DFT results

Crystal	Space group	System	experiment	Theory	Remark	Result
CaCu3Ga4	P4/mmm	-	-	r2SCAN meta-GGA	-	plasma frequency 6.86 eV; rms Fermi velocity 9.26 ×10⁵ m/s; resistivity times mean free path 10.2 ×10⁻¹⁶ Ω m²; lowest plasma frequency 5.03 eV; highest plasma frequency 7.61 eV; resistivity times mean free path along best axis 8.43 ×10⁻¹⁶ Ω m²
ScHf3Ir2	Pmc21	-	-	r2SCAN meta-GGA	-	interband ε2 (0.5 eV) 47; interband ε2 (0.75 eV) 27; interband ε2 (1 eV) 22; interband ε2 (1.25 eV) 20; interband ε2 (1.5 eV) 18; interband ε2 (2 eV) 18
CsTaB2O6	Pmn21	-	-	r²SCAN shifted to the HSE06 gap	-	refractive index at 589 nm (along a) 1.77; refractive index at 589 nm (along b) 1.80; refractive index at 589 nm (along c) 1.79
Y4Ni3RuSi4	P-4m2	-	-	r2SCAN meta-GGA	-	field gradient Vzz (Ru) -4.68 ×10²¹ V/m²; field gradient's asymmetry (Ru) 0.00; quadrupole coupling size (Ru) 52.0 MHz; highest NQR line (Ru) 15.6 MHz
Hf	P6/mmm	-	Hf (P63/mmc): longitudinal speed of sound 3840 m/s (polycrystal); Hf (hcp (α), P63/mmc): Debye temperature 256 K (0 K); Hf (hcp, P63/mmc): transverse speed of sound 2000 m/s	r2SCAN meta-GGA	metallic, and in good metals electrons carry most of the heat	electronic thermal conductivity by Wiedemann Franz at 300 K 20 W/(m K); bulk over shear modulus 1.64; longitudinal sound speed 3.89 km/s; transverse sound speed 2.26 km/s; mean sound speed 2.51 km/s; Debye temperature 266 K; minimum lattice thermal conductivity 0.60 W/(m K)
Cu$_{3}$Sn	Pm$\bar{3}$m, No. 221	-	Cu3Sn (Pmmn): shear modulus 41.69 GPa (293 K, from Young's modulus and Poisson's ratio measured in compression), bulk modulus 113.8 GPa (ultrasonic pulse-echo); Cu3Sn (orthorhombic Cu3Ti type, Pmmn): density 8.9 g/cm³; Cu3Sn (phase not stated): Poisson's ratio 0.299 (298 K); Cu3Sn (ε, orthorhombic, Cmcm): Young's modulus 133.49 GPa	r2SCAN meta-GGA	-	shear modulus 46.7 GPa; Young's modulus 125 GPa; Poisson ratio 0.33; density 9.15 g/cm³; hydrostatic bulk modulus 126 GPa; universal anisotropy index 0.29
YZn$_{2}$Al	Cmcm, No. 63	-	-	r2SCAN meta-GGA	-	interband ε2 (3 eV) 14; interband ε2 (5 eV) 7.6
InSn	P2$_{1}$/m, No. 11	119Sn Mössbauer resonance	-	r2SCAN meta-GGA	-	isomer shift against CaSnO3 or SnO2 (Sn) 2.53 mm/s; quadrupole splitting (Sn) 0.48 mm/s; field gradient Vzz (Sn) -5.84 ×10²¹ V/m²; field gradient's asymmetry (Sn) 0.07
Ti4InSiN2	P-6m2	-	-	r2SCAN meta-GGA	-	electrons per atom (filled shells, Si 3p) 2.9; band centre from the Fermi level (filled shells, Si 3p) -3.70 eV; electrons per atom (filled shells, N 2p) 4.1; band centre from the Fermi level (filled shells, N 2p) -5.70 eV
Sc$_{6}$C$_{2}$NS$_{3}$	C2/m, No. 12	-	-	r2SCAN meta-GGA	-	states at the Fermi level 0.18 per eV per atom
Ta$_{3}$TeI$_{7}$	P6$_{3}$mc, No. 186	-	-	r²SCAN+rVV10	-	electrons per atom (filled shells, I 5p) 5.1; band centre from the valence band top (filled shells, I 5p) -3.18 eV
LaRh$_{2}$Pt	R$\bar{3}$m, No. 166	-	-	r2SCAN meta-GGA	metallic, and in good metals electrons carry most of the heat	bulk over shear modulus 2.77; longitudinal sound speed 4.48 km/s; transverse sound speed 2.21 km/s; mean sound speed 2.48 km/s; Debye temperature 280 K; minimum lattice thermal conductivity 0.71 W/(m K)
Sr$_{2}$IrP	Amm2, No. 38	-	-	r²SCAN+rVV10	-	reflectance (450 nm) 44 %; reflectance (550 nm) 45 %; reflectance (633 nm) 40 %; reflectance (650 nm) 39 %
MnAlSi	Pnma	-	-	r2SCAN meta-GGA	-	elastic constant (C11) 326 GPa; elastic constant (C12) 111 GPa; elastic constant (C13) 123 GPa; elastic constant (C22) 328 GPa; elastic constant (C23) 126 GPa; elastic constant (C33) 347 GPa
La$_{2}$MgGa$_{3}$Al$_{4}$	P$\bar{4}$m2, No. 115	-	-	r2SCAN meta-GGA	-	wavelength (dip in reflectance) 600 nm; reflectance (dip in reflectance) 56 %
B	P42/nnm	-	-	r2SCAN meta-GGA	-	states at the Fermi level per eV per atom of its element (B 2p) 0.26
RuAl$_{4}$	Cm, No. 8	-	-	r2SCAN meta-GGA	-	volume 14.9 Å³/atom
Rb2NaAsO4	P21/m	-	-	HSE06 hybrid DFT	-	calculated band gap 5.46 eV
TaFe$_{9}$Al$_{2}$	P4/mmm, No. 123	-	-	r2SCAN meta-GGA	-	volume 12.3 Å³/atom
Au$_{2}$B$_{2}$Se$_{3}$S	C2, No. 5	-	-	r2SCAN meta-GGA	-	mean electron effective mass 0.22 m_e
Ba$_{8}$Au$_{5}$Ge	I$\bar{4}$, No. 82	-	-	r2SCAN meta-GGA	-	mean Bader basin volume (Ba) 31.0 Å³; mean Bader basin volume (Au) 43.9 Å³; mean Bader basin volume (Ge) 46.0 Å³
In5Br4Cl	R-3m	-	-	r²SCAN+rVV10	-	volume 34.3 Å³/atom
HgGa$_{4}$Sb$_{4}$Te	R3m, No. 160	-	-	r²SCAN+rVV10	-	bulk modulus 53 GPa
Sc8PtIn3	P63mc	-	-	r2SCAN meta-GGA	-	states at the Fermi level 0.43 per eV per atom